Simulation summary

## δ-Ni3Sb(100) surface, 4.3 Å film
DFT-PBE results
avg. NN distance r_NN: 2.530 Å
slab thickness d between the centres of the outermost atoms: 2.526 Å
smallest interatomic separation: 2.493 Å

## NbSeTe (P-3m1), sheet, 1 layer
DFT-r2SCAN results
DOS near E_F (about ±0.2 eV): 0.980 states/eV per atom

## 3R-MoS2 (#160), sheet, 2 layers
DFT (LDA) results
remark: doubtful
E_vac − E_CBM: 4.43 eV
experiment: MoS2 (P63/mmc): electron affinity = 4 eV

## N2O3Zr3 (#36)
DFT-PBE results
computed largest spacing between adjacent energy levels near the Fermi level: 2.795 eV
computed energy separation between the highest filled and lowest empty states: 2.795 eV

## Li7Sn2(110) surface (#65), 11.9 Å film
DFT-PBE results
surface energy γ: 1.07 J/m²

## zinc-blende GeSi(110) surface, 3.9 Å film, hydrogen-capped
DFT (LDA) results
surface formation energy with respect to the bulk and H2 molecules: 0.169 J/m²

## O2Ti(010) surface (#62), 7.5 Å film
HSE03 results
computed energy band gap: 4.45 eV
experiment: O2Ti (TiO2(B)): band gap = 3.0 eV (n-type)

## In(001) surface (#64), 7.6 Å film
DFT-PBEsol results
workfunction: 4.00 eV
experiment: In (tetragonal, In type, I4/mmm): work function = 4.08 eV

## SnHf2SiO8 (P2)
DFT-PBE results
Debye temperature (elastic): 490.1 K

## Te (#5)
SevenNet-l3i5 (machine-learned potential) results
V/N: 35.4 A^3/atom
experiment: Te (P3121): volume = 34.00 Å³/atom (diffraction)

## BiIn, (100) film, about 10 Å thick, with As for the outermost Bi
DFT (LDA) results
workfunction: 4.44 eV

## Cu5Lu (#119), neutral Lu-on-Cu antisite defect (6-fold site), under -2% of biaxial strain in the (001) plane, 24-atom cell, Cu-rich
BLYP results
remark: doubtful: it includes the strain energy of another functional's geometry
formation energy: 3.57 eV

## AlCuNi2 (#25)
DFT-PBEsol results
transverse wave speed c_T in a polycrystalline solid: 3.063 km/s
Debye temperature (elastic): 454.3 K

## Pb3S2Se (P-3m1), (11-20) surface, 6.3 Å film
DFT (LDA) results
avg. NN distance r_NN: 2.856 Å
slab thickness d between the centres of the outermost atoms: 4.141 Å
smallest interatomic separation: 2.834 Å

## CsKNb2O6 (#123)
optB86b-vdW results
computed energy band gap: 1.39 eV

## Fe(001) surface (#225), 3.4 Å film
DFT-PBE results
remark: doubtful
maximum site-projected spin moment: 2.704 Bohr magnetons

## BiCu2Ga (#187)
SevenNet-l3i5 (machine-learned potential) results
remark: without LO-TO splitting
highest Γ-point phonon frequency: 217 cm⁻¹

## GeO4Si(010) surface (#65), 9.3 Å film
DFT-PBE results
E_vac − E_CBM: 5.72 eV

## SnSi2Ge3 (P3m1), (11-20) surface, 4.1 Å film, hydrogen-capped
PET-OMAD-S (machine-learned potential) results
surface formation energy with respect to the bulk and H2 molecules: 0.226 J/m²

## LiO3Sb(11-20) surface (#148), 10.4 Å film
DFT-r2SCAN results
E_vac − E_CBM: 4.76 eV

## BLaN2 (#2)
DFT-PBEsol results
ΔE_f: -1.49 eV/atom

## MgSiN2 (R-3m)
DFT-PBE results
computed energy band gap: 4.30 eV
experiment: MgSiN2 (Pna21): band gap = 5.6 eV (X-ray emission and absorption)

## MgO3Zn2 (#44), neutral vacancy on the O sublattice (site 1 of 3), under +1% of biaxial strain in the (100) plane ({110} on the underlying cubic axes), 30-atom cell, from the pure elements
SevenNet-l3i5 (machine-learned potential) results
formation energy: 3.98 eV

## PbTe (P63/mmc), (010) surface, 15.5 Å film
DFT-HSE06 results
E_vac − E_CBM: 4.15 eV
experiment: PbTe (Fm-3m): electron affinity = 4.6 eV (photoemission)